Simulation summary

PBEsol gives Na2GaAlO4 [C2/m, #12] (remark: without LO-TO splitting) a highest Γ-point phonon frequency of 583 cm^-1.
PBE gives Sr2TiSnO6 [P4/mmm, #123] an a-axis lattice constant of 4.033 angstrom, a length of lattice vector c of 8.022 angstrom, a density of 5.572 g cm⁻³ and an average nearest-neighbour interatomic distance of 2.143 angstrom.
GLLB-SC predicts that SnSe2 [I-42d] has a calculated lowest direct bandgap of 2.505 eV. Experiment gives SnSe2 (P-3m1) a smallest direct gap of 1.62 eV (optical measurement).
HSE06@PBE gives Sn3SiO8 [Immm, #71] (under biaxial strain of +1.5% in the (001) plane) a calculated E_g of 3.0 eV.
PBE+SOC predicts that GeSiCSn [Pmm2, #25] has a density of electronic states g(E) within roughly 0.2 eV on either side of the Fermi level of 0.263 states/eV per atom and a mean Fermi speed of 8.329 10⁵ m/s.
r2SCAN gives K2AgInF6 [Fm-3m] an effective mass of electrons of 0.49 m_0.
r2SCAN gives BaZrAl8 [C2/m, #12] (under uniaxial strain of +2.4% in the [010] direction) (remark: doubtful) an E_strained − E_unstrained of 2.959 meV/atom.
PBE predicts that RhCo [R-3m, #166] (+3.6% equibiaxial strain in (11-20), other strain components zero) has a total magnetic moment per atom of 1.3 μ_B/atom.
PBE gives Mn2AlB2 MAB phase (under uniaxial strain of -0.5% in the [100] direction) an a-axis lattice constant of 2.879 angstrom, a length of lattice vector b of 11.10 angstrom, a length of lattice vector c of 2.832 angstrom, a density of 5.817 g cm⁻³, an average nearest-neighbour interatomic distance of 2.005 angstrom and a minimum distance from Al to its nearest neighbors of 2.285 angstrom. Experimentally, Mn2AlB2 (Cmmm) has a = 2.92, b = 11.061, c = 2.896 Å (powder XRD, on the paper's own axes).
PBE predicts that Ga2Al3As5 [I-4m2, #119] (under biaxial strain of +1.6% in the (001) plane) (remark: doubtful) has a static dielectric constant of 14.
PBE+D3(BJ) gives BiNbSe4 [P2/m] a density of electronic states g(E) within roughly 0.2 eV on either side of the Fermi level of 0.203 states/eV per atom.
HSE06@PBE predicts that GeSi2N4 [Cc, #9] (under uniaxial strain of -2.4% in the [010] direction) has a calculated E_g of 4.8 eV.
PET-OMat-S (machine-learned potential) gives L12 YAl3 a V/N of 19 A^3/atom.
PBE gives Y4MnCuTi2O12 [P-1, #2] (-4.5% equibiaxial strain in (001), other strain components zero) an average nearest-neighbour interatomic distance of 1.975 angstrom, a minimum distance from Mn to its nearest neighbors of 1.875 angstrom and a maximum distance from Mn to its first-shell neighbors of 2.114 angstrom.
PET-OMat-S+D3(BJ) (machine-learned potential) predicts that InGa3Se2S2 [P3m1, #156] (+3% equibiaxial strain in (0001), other strain components zero) has an E_strained − E_unstrained of 14.72 meV/atom and a mean biaxial stress (tension positive) of 3.038 GPa.
r2SCAN predicts that InAlO3 [R32, #155] (under uniaxial strain of +1.5% in the [0001] direction) (remark: doubtful) has a hole effective mass (harmonic mean over directions) of 1.734 m_0.
PBEsol gives a 2D form of InS an average in-plane Young's modulus Y_2D of 56.97 N/m.
PBE+U predicts that Na2Mn3SbO8 [P31c, #159] has a highest spin magnetic moment among all atomic sites of 3.900 μB.
EAM (force field) gives FePt3Ni2 [P2/m, #10] (under biaxial strain of -1.6% in the (001) plane) an E_strained − E_unstrained of 5.885 meV/atom and a mean biaxial stress (tension positive) of -4.674 GPa.
PBEsol predicts that MgGeSn2O6 [R3] (remark: doubtful: it includes the strain energy of another functional's geometry) has a formation energy per atom of -1.7 eV atom⁻¹.
HSE06@PBE predicts that K2SeCl3I3 [R3m] (at 2 GPa) has a calculated lowest direct bandgap of 1.892 eV.
vdW-DF-cx predicts that TaVSe5 [I4mm, #107] (pressurized to 2 GPa) has a density of electronic states g(E) within roughly 0.2 eV on either side of the Fermi level of 0.641 states/eV per atom.
LAK predicts that SrAl4 [I4/mmm, #139] has a density of electronic states g(E) within roughly 0.2 eV on either side of the Fermi level of 0.223 states/eV per atom.
PBE+D3(BJ) gives AlCl3 [C2/m] (+1% uniaxial strain along [010]) an a-axis lattice constant of 5.918 angstrom, a length of lattice vector b of 10.38 angstrom, a length of lattice vector c of 6.165 angstrom, a density of 2.459 g cm⁻³, an average nearest-neighbour interatomic distance of 2.328 angstrom and a minimum distance from Cl to its nearest neighbors of 2.325 angstrom. Measurements on AlCl3 (C2/m) find a = 5.914, b = 10.234, c = 6.148 Å (diffraction structure refinement, on the paper's own axes). Measurements on unstrained AlCl3 (C2/m) find a density of 2.44 g/cm³ (given as relative density).